Simulation summary

Cd4SnSiO8 in No. 82, uniaxially strained by -0.75% along [001] by DFT-PBEsol => lattice constant a 7.657 Å, lattice constant c 6.905 Å, density 5.943 g/cm³, mean distance to the nearest neighbour 1.917 Å, shortest distance from Si to its first shell of neighbours 1.657 Å, longest distance from Si to its first shell of neighbours 1.657 Å
InAlAsSb in Pmm2, -1.2% biaxial strain in the (001) plane by DFT-PBE => lattice constant a 4.293 Å, lattice constant b 4.334 Å, lattice constant c 6.258 Å, density 4.827 g/cm³, mean distance to the nearest neighbour 2.601 Å, shortest distance from As to its first shell of neighbours 2.533 Å
Ni5AuSn2 in No. 38, at 5 gigapascals by DFT-PBEsol => lattice constant a 4.273 Å, lattice constant b 5.428 Å, lattice constant c 9.017 Å, density 11.56 g/cm³, mean distance to the nearest neighbour 2.548 Å, mean distance from the Au site to its 12 nearest neighbours 2.660 Å
MoSeTe in No. 186, (0001) plane strained biaxially by -0.8% by PBE+D3(BJ) => lattice constant a 3.353 Å, lattice constant c 13.19 Å, density 7.824 g/cm³, mean distance to the nearest neighbour 2.588 Å, shortest distance from Mo to its first shell of neighbours 2.530 Å, longest distance from Mo to its first shell of neighbours 2.702 Å
WTi3CN3 in No. 156, uniaxially strained by +0.5% along [11-20] by DFT-PBE => lattice constant a 2.932 Å, lattice constant c 10.96 Å, density 7.741 g/cm³, mean distance to the nearest neighbour 2.135 Å, shortest distance from C to its first shell of neighbours 2.107 Å, longest distance from C to its first shell of neighbours 2.189 Å
TiNiCu in No. 107, uniaxially strained by +1% along [110] by DFT (LDA) => lattice constant a 3.077 Å, lattice constant c 7.694 Å, density 7.756 g/cm³, mean distance to the nearest neighbour 2.489 Å, shortest distance from Cu to its first shell of neighbours 2.503 Å, longest distance from Cu to its first shell of neighbours 2.567 Å
NbMo3S3Se2Te3 in No. 6 by PBE+D3(BJ) => lattice constant a 5.776 Å, lattice constant b 3.271 Å, lattice constant c 13.15 Å, density 6.813 g/cm³, mean distance to the nearest neighbour 2.511 Å, β of the conventional cell 93.03 °
EuRe4B4 in No. 86 by PBE+U => lattice constant a 7.487 Å, lattice constant c 4.239 Å
Ta3Nb3V2N8 in No. 156, (0001) plane strained biaxially by -1.6% by DFT-PBEsol => lattice constant a 2.843 Å, lattice constant c 22.57 Å, density 10.89 g/cm³, mean distance to the nearest neighbour 2.151 Å, shortest distance from N to its first shell of neighbours 2.084 Å, longest distance from N to its first shell of neighbours 2.194 Å
Rb2VFeF8 in No. 13 by PBE+U => lattice constant a 7.757 Å, lattice constant b 6.470 Å, lattice constant c 10.96 Å, β of the conventional cell 134.9 °
Hf2TaS2Se4, sheet by DFT-PBEsol => lattice constant a 3.563 Å, lattice constant b 18.53 Å, mean distance to the nearest neighbour 2.557 Å, height between the outermost atoms 3.262 Å, shortest distance from Ta to its first shell of neighbours 2.461 Å, longest distance from Ta to its first shell of neighbours 2.604 Å
GeSc2TeS3 in No. 44 by DFT (LDA) => lattice constant a 5.332 Å, lattice constant b 5.379 Å, lattice constant c 10.36 Å, density 4.318 g/cm³, mean distance to the nearest neighbour 2.462 Å, shortest distance from Te to its first shell of neighbours 2.716 Å
Th3B2C3 in No. 10, uniaxially strained by +1% along [001] by DFT-r2SCAN => lattice constant a 3.740 Å, lattice constant b 3.786 Å, lattice constant c 9.341 Å, density 9.604 g/cm³, mean distance to the nearest neighbour 2.071 Å, shortest distance from Th to its first shell of neighbours 2.543 Å; vs experiment: Th3B2C3 (P2/m): a = 3.703 Å (single crystal, single-crystal X-ray diffraction, on the paper's own axes); unstrained Th3B2C3 (P2/m): density 9.94 g/cm³ (from unit cell)
InAuO in Cmme, at 1.5 GPa by DFT-PBE => lattice constant a 6.339 Å, lattice constant b 8.493 Å, lattice constant c 4.626 Å, density 8.742 g/cm³, mean distance to the nearest neighbour 2.142 Å, shortest distance from In to its first shell of neighbours 2.366 Å
LiBGeO4 in No. 82, (001) plane strained biaxially by +1.2% by DFT-PBEsol => lattice constant a 4.564 Å, lattice constant c 6.818 Å, density 3.610 g/cm³, mean distance to the nearest neighbour 1.594 Å, shortest distance from O to its first shell of neighbours 1.476 Å, longest distance from O to its first shell of neighbours 1.476 Å; vs experiment: unstrained LiBGeO4 (I-4): a = 4.508 Å (powder XRD)
InAlGa2N3P in No. 6, (001) plane strained biaxially by -3% by DFT-r2SCAN => lattice constant a 5.459 Å, lattice constant b 3.326 Å, lattice constant c 6.030 Å, density 5.373 g/cm³, mean distance to the nearest neighbour 1.993 Å, shortest distance from In to its first shell of neighbours 2.097 Å